tetragonal MgF2: theory against experiment

Electronic dielectric constant
- calculated, LDA: 2.054
- calculated, revPBE: 1.98
- calculated, r²SCAN with independent particles and r²SCAN's gap, on the r²SCAN structure: 1.95
- calculated, r²SCAN, on the r²SCAN+rVV10 structure: 1.95
- calculated, PBE+D3(BJ): 2.01
- calculated, GGA-PBE: 1.971
- calculated, PBEsol+D3(BJ)-ATM: 2.043
- calculated, PBE0: 1.91
- calculated, HSE: 1.92
- calculated, GGA-PBEsol: 2.031
- calculated, r²SCAN shifted to the HSE06 gap: 1.89
- calculated, r²SCAN: 1.95
- calculated, B3LYP: 1.91
- calculated, HSE06, on the structure from r²SCAN+rVV10: 1.92
- expt.: 1.9 (rutile)
- expt.: 1.91 (rutile)

Volume
- calculated, vdW-DF2: 11.46 Å³/atom
- calculated, LDA: 10.66 Å³/atom
- calculated, PBE+D3(BJ): 11.1 Å³/atom
- calculated, r²SCAN: 10.85 Å³/atom
- calculated, PBE0: 10.96 Å³/atom
- calculated, r²SCAN+U: 10.85 Å³/atom
- calculated, r²SCAN+rVV10: 10.74 Å³/atom
- calculated, PET-MAD-S 1.6+D3(BJ) (machine-learned potential): 10.69 Å³/atom
- calculated, r²SCAN+D3: 10.74 Å³/atom
- calculated, GGA-PBEsol: 10.93 Å³/atom
- calculated, GGA-PBE: 11.36 Å³/atom
- calculated, HSE: 10.97 Å³/atom
- calculated, PBE+U: 11.28 Å³/atom
- calculated, rVV10: 11.19 Å³/atom
- expt.: 10.87 Å³/atom (diffraction)

Bulk modulus
- calculated, r²SCAN+rVV10: 108 GPa
- calculated, SCAN: 110 GPa
- calculated, r²SCAN: 105 GPa
- calculated, GGA-PBEsol: 99.67 GPa
- calculated, optB86b-vdW: 96.9 GPa
- calculated, revPBE+D3: 92.6 GPa
- calculated, LAK: 111 GPa
- calculated, rev-vdW-DF2: 96 GPa
- calculated, LDA: 112 GPa
- calculated, BEEF-vdW: 89.4 GPa
- calculated, GGA-PBE: 91 GPa
- calculated, BLYP: 89.4 GPa
- calculated, PBE0: 100.5 GPa
- calculated, HSE: 100.6 GPa
- expt.: 100.13 GPa (rutile, single crystal, 293 K, isothermal, Hill average from single-crystal constants, ultrasonic pulse)
- expt.: 101 GPa (TiO2 type)
- expt.: 101.6 GPa (rutile, isothermal, ultrasonic)

C12
- calculated, revPBE: 67 GPa
- calculated, LDA: 106 GPa
- calculated, vdW-DF3-opt2: 89.7 GPa
- calculated, SCAN: 103 GPa
- calculated, HSE: 87.76 GPa
- calculated, PBE+D3: 87.5 GPa
- calculated, MS2: 94.2 GPa
- calculated, revTPSS: 84.7 GPa
- calculated, GGA-PBEsol: 90.12 GPa
- calculated, LAK: 104 GPa
- calculated, optB88-vdW: 90.2 GPa
- calculated, vdW-DF-cx: 82.7 GPa
- calculated, rVV10: 90.8 GPa
- calculated, r²SCAN: 95.87 GPa
- expt.: 88 GPa (single crystal)
- expt.: 87 GPa (tetragonal, single crystal, 298 K)

Longitudinal speed of sound
- calculated, r²SCAN, from the elastic constants: 7.49 km/s
- calculated, PBE0: 7.407 km/s
- calculated, HSE: 7.414 km/s
- calculated, GGA-PBEsol: 7.335 km/s
- calculated, r²SCAN: 7.49 km/s
- calculated, GAM: 7.261 km/s
- expt.: 7.4 km/s (rutile, polycrystal)
- expt.: 7.41 km/s (rutile, polycrystal, 298 K, ultrasonic pulse)

Lattice thermal conductivity at 300 K
- calculated, Slack's formula on r²SCAN's elastic constants: 12.6 W/(m K)
- calculated, PET-OMat-S (machine-learned potential): 17.82 W/(m K)
- calculated, PET-MAD-S 1.6 (machine-learned potential): 22.34 W/(m K)
- calculated, GGA-PBEsol: 19.85 W/(m K)
- calculated, r²SCAN: 22 W/(m K)
- calculated, Boltzmann equation in r²SCAN: 22.39 W/(m K)
- calculated, Boltzmann equation in PET-MAD (on a structure that the potential relaxed and DFT didn't), by the Boltzmann equation in a learned potential: 22.55 W/(m K)
- expt.: 14.65 W/(m K) (thermal conductivity, polycrystal, 329 K, hot-pressed)
- expt.: 15 W/(m K) (thermal conductivity, 293 K)
- expt.: 0.151 W/(cm K), or 15.1 W/(m K) (thermal conductivity, 293 K)